Simulation summary

Within rigid-ion Morse (force field), BaCaTi2O6 (R3m) (remark: doubtful) is found to have a B0 of 168 GPa. WMo2ReS8 (No. 156) (biaxial ε∥ = +2.4%, (0001) plane) was studied in PBE+D3(BJ), where its magnetization M equals 0.04 μB per atom. Within MACE-MPA-0 (machine-learned potential), Cs2AgScF6 (No. 225) (in the Cs2AgGaF6 lattice) is found to have a modulus of rigidity (Hill average) of 15.12 GPa, an isotropic Young's modulus in the Voigt–Reuss–Hill (VRH) scheme of 41.19 GPa, an elastic stiffness constant C11 of 66.89 GPa, an elastic stiffness constant C12 of 41.17 GPa, an elastic stiffness constant C44 of 16.85 GPa and a Poisson's ratio (Hill) of 0.362. Within r2SCAN+rVV10, alpha-GeSe (-1.5% [001] uniaxial strain) is found to have an electron effective mass of 0.25 m₀. WMoS2Se2 (No. 6) (biaxial ε∥ = +1%, (001) plane) was studied in PBE+D3(BJ), where its calculated minimum vertical band gap equals 1.216 eV. In experiments on WMoS2Se2 (alloy, P63/mmc), the optical gap is 1.74 eV (nanostructure, UV-Vis absorbance). cubic SrTiO3 (No. 221) was studied in optB88-vdW, where its mean atomic volume equals 12.1 A^3/atom. In the lab, it shows a volume of 11.91 Å³/atom (diffraction). Co4OsN4 (No. 215) was studied in GGA-PBEsol, where its mean atomic volume equals 9.9 A^3/atom. Within PBEsol+D3(BJ), β-GaS (No. 194) (biaxial ε∥ = +1.5%, (0001) plane) is found to have a lowest zone-centre optic mode frequency (negative when imaginary) of 28.53 cm-1. CdZnSeS (No. 25) was studied in GW (G₀W₀@PBE), where its calculated energy band gap equals 1.62 eV. As measured, Cd0.5Zn0.5S0.5Se0.5 (wurtzite, P63mc) has a band gap of 2.43 eV (film, 300 K, optical transmission). SiZr2TiO8 (Pmm2) was studied in MACE-MPA-0 (machine-learned potential) (remark: without LO-TO splitting), where its highest-frequency Γ mode without LO–TO splitting equals 859 cm-1. Eu2IrPd3Si4 (No. 21) was studied in PBE+U, where its magnetization M equals 0.00 μB per atom. Within PBE0@PBE, a sheet of GeSb2SeTe3 (+3.6% uniaxial strain in its plane, at right angles to a shortest lattice vector, other dimensions held) is found to have a calculated minimum vertical band gap of 1.621 eV.